When Sr3LaSe4 (Cmmm) is calculated with DFT (PBEsol), the computed bandgap energy is 0.0 eV. We ran r2SCAN meta-GGA on Li2CdSiSe4 (Pmn21) and found that its 50th-percentile optical transition energy is 6.324 eV. When BaVI4 (P2/m) (collinear up-up-down state) is calculated with rMS-RPBEl, the maximum local spin moment is 2.669 μB and the energy relative to the ferromagnetically initialized solution is -0.430 meV per V atom. When HfBi (P213) is calculated with mBEEF, the volume per atom is 23 Å^3/atom. We ran HSE06 hybrid DFT on B7N4P3 (I-4m2) (under uniaxial strain of +1% in the [100] direction) and found that its volume per atom is 8 Å^3/atom. When B20 CrGe (P213) (-0.75% uniaxial strain along [111]) is calculated with DFT (PBEsol), the electronic DOS in a window of about ±0.2 eV centered on the Fermi energy is 0.978 states/eV per atom, the spin polarisation in the vicinity of the Fermi level is 27.40 %, the maximum local spin moment is 0.736 μB, the energy difference ΔE with respect to the unstrained lattice is 0.593 meV per atom and the uniaxial stress (tension positive) is -1.944 GPa. We ran r2SCAN meta-GGA on Zr3TiSe (Pm-3m) and found that its ρ_calc is 5.468 g/cm3, its mean NN distance is 2.683 Å, its a-axis length is 4.955 Å and its avg. NN distance at the Se site (6 neighbors) is 2.477 Å. We ran rVV10 on C4H8Cl2N8Zn (P21/c) (at 1.5 gigapascals) and found that its volume per atom is 11 Å^3/atom. When C4H8Cl2N8Zn (P21/c) at ambient pressure is measured, the volume is 12.12 Å³/atom (293 K, diffraction). We ran PET-OMat-S (machine-learned potential) on RbMgCrF6 (P312) and found that its bulk modulus B0 is 35 GPa. When PbCd2HgSe4 (C2) is calculated with PET-OMat-S (machine-learned potential), the volume per atom is 33 Å^3/atom. We ran OFR2 on γ′-Ni3Al (Pm-3m) (-1% biaxial strain in the (001) plane) and found that its net spin moment is 0.2 μB per atom. Experiment gives unstrained Ni3Al (Pm-3m) a saturation moment per atom of 0.0563 μB (magnetization measurement). We ran TPSS on ScTiO3 (Pmn21) (remark: doubtful: it includes the strain energy of another functional's geometry) and found that its E_form is -3.2 eV per atom. We ran r2SCAN meta-GGA on Co3AgAu2Sb6 (R-3) and found that its electronic DOS in a window of about ±0.4 eV centered on the Fermi energy is 0.619 states/eV per atom. We ran PBEsol+DMFT on Al2Co (I41/amd) and found that its max. long-lived d moment (PM state) is 0.160 μB, its maximum short-time (τ = 0) d-shell moment is 1.315 μB and its quasiparticle mass renormalisation is 1.291. When Mg3P2 (C2/m) (-2.4% (001) biaxial strain) is calculated with DFT (PBEsol), the computed min. direct gap is 1.758 eV. As measured, unstrained Mg3P2 (Ia-3) has a band gap of 1.6 eV (approximate value). We ran vdW-DF-C09 on MnFe3Co (I4mm) (in the MnFe3Pt lattice) and found that its electronic DOS in a window of about ±0.2 eV centered on the Fermi energy is 0.861 states/eV per atom, its spin polarisation in the vicinity of the Fermi level is 53.64 % and its maximum local spin moment is 2.692 μB. We ran DD-RSH-CAM on AlN (F-43m) and found that its computed min. direct gap is 6.305 eV. Experiment gives AlN (F-43m) a smallest direct gap of 5.93 eV (film, spectroscopic ellipsometry). We ran MS0 on NiGe4 (P3121) and found that its electronic DOS in a window of about ±0.4 eV centered on the Fermi energy is 0.375 states/eV per atom. When ordered Y2Se0.5Te2.5 (C2/m) (+2.4% (010) biaxial strain) is calculated with DFT (PBEsol), the volume per atom is 33 Å^3/atom. When ordered Mg2SnS1.5Se1.5 (Cm) is calculated with DFT-LDA (remark: doubtful: it includes the strain energy of another functional's geometry), the E_form is -1.1 eV per atom. When LuTaSe4 (P2/c) is calculated with r2SCAN meta-GGA, the hole effective mass (harmonic mean over directions) is 0.339 m_e and the 50th-percentile optical transition energy is 3.374 eV. When KNaMgCdBi2 (Pmm2) is calculated with HSEsol, the computed min. direct gap is 0.162 eV. We ran mTASK on Ba4Ga6O12S (I-43m) and found that its 50th-percentile optical transition energy is 12.28 eV. We ran DFT (PBEsol) on ordered Sn0.5Si3.5C (Imm2) and found that its computed bandgap energy is 0.0 eV.